## monoclinic Ta2NbRu6Pt3 (C2/m, no. 12)
r2SCAN+rVV10+SOC results
volume per atom: 14.6 Å³ per atom

## orthorhombic InAl2NP2 (Imm2, no. 44)
PBEsol results
remark: doubtful: two programs disagree under PBEsol
hole effective mass (harmonic mean over directions): 0.504 m_e

## monoclinic PtCl3I (C2/m, no. 12), +1.2% equibiaxial strain in (001)
rVV10 results
distance from chlorine to the furthest atom in its first coordination sphere: 2.477 angstrom
εzz (z normal to the (001) plane): -1.601 %

## orthorhombic WTaRuNi (Pmmm, no. 47)
PBEsol results
lowest zone-center optical phonon frequency (negative if imaginary): 101.6 cm-1
electron-phonon coupling constant λ: 0.486
average distance an electron travels between collisions at 300 K: 6.068 nm

## rhombohedral Y2NS (R3m, no. 160)
PBEsol results
θD from elastic constants: 498.2 K

## Fr2TlScCl6 (Fm-3m)
r2SCAN results
heat of formation: -2.18 eV atom⁻¹

## Ti5TaSb2 (P-4m2)
HSE06 results
theoretical electronic band gap: 0.00 eV

## tetragonal IrNiSb (P4/nmm, no. 129)
PET-OMat-S (machine-learned potential) results
volume per atom: 15.8 Å³ per atom

## Ga4AlPSb4 (R3m)
TPSS results
remark: doubtful: it includes the strain energy of another functional's geometry
heat of formation: -0.14 eV atom⁻¹

## LiAlO2 (R-3m)
HSE06 results
density: 2.832 g/cc
nearest-neighbor distance averaged over all atoms: 1.790 angstrom
cell length a: 2.861 angstrom
lattice parameter c: 16.36 angstrom
average distance from Li to its 2 nearest neighbors: 1.747 angstrom
experiment: LiAlO2 (phase not stated): density 2.55 g/cm³

## sudovikovite (platinum diselenide)
HSE06+D3(BJ) results
remark: doubtful: it relaxed to a cell whose proportions differ from the given one's by over 8%; without LO-TO splitting
highest phonon wavenumber at q = 0 (without LO–TO splitting): 241 cm-1

## tetragonal BaO2 (I4/mmm)
r2SCAN results
volume per atom: 16.6 Å³ per atom
experiment: volume 16.52 Å³/atom (diffraction)

## trigonal TlGa3Al2P6 (P3m1, no. 156)
HSE06 results
theoretical electronic band gap: 1.38 eV

## ZrMoS4 (Cm)
r2SCAN-L results
DOS within ~0.2 eV of EF: 0.596 states/eV per atom

## KSr2Ca3 (P4/mmm)
PBEsol results
DOS within ~0.2 eV of EF: 1.107 states/eV per atom
isotropic shear modulus μ (Hill approximation): 6.20 GPa
Young's modulus (Voigt–Reuss–Hill average): 15.83 GPa
single-crystal elastic constant C11: 26.32 GPa
single-crystal elastic constant C12: -0.39 GPa
single-crystal elastic constant C13: 9.26 GPa

## MoTa2W3 (P2/m)
EAM (force field) results
volume per atom: 16.4 Å³ per atom

## trigonal Mg4PbSiO8 (P3m1, no. 156)
WC results
remark: doubtful: it includes the strain energy of another functional's geometry
heat of formation: -2.29 eV atom⁻¹

## TiSe (Pm-3m)
SG4 results
volume per atom: 15.7 Å³ per atom
experiment: TiSe (P63/mmc): volume 17.06 Å³/atom (diffraction)

## Rb3TeH (Pm-3m)
rSCAN results
remark: doubtful: it includes the strain energy of another functional's geometry
heat of formation: -0.80 eV atom⁻¹

## orthorhombic Co4Ni (Immm, no. 71), -1.2% equibiaxial strain in (100)
MEAM (force field) results
strain energy Es: 3.481 meV atom⁻¹
average in-plane stress (σxx + σyy)/2 (tensile > 0): -4.252 GPa

## rhombohedral VZrSnSe6 (R3, no. 146)
r2SCAN results
remark: doubtful: it includes the strain energy of another functional's geometry
heat of formation: -0.84 eV atom⁻¹

## orthorhombic Nb5Ni (Cmmm, no. 65), pressure: 15 GPa
r2SCAN results
DOS within ~0.2 eV of EF: 0.871 states/eV per atom

## HfSiO4 (I41/amd), +1.5% uniaxial strain along [001]
B3PW91 results
volume per atom: 10.8 Å³ per atom
experiment: unstrained HfSiO4 (I41/amd): volume 10.73 Å³/atom (diffraction)

## monoclinic KMgCuS2 (P2/c, no. 13), pressure: 1.5 GPa
PBEsol results
lowest zone-center optical phonon frequency (negative if imaginary): -28.18 cm-1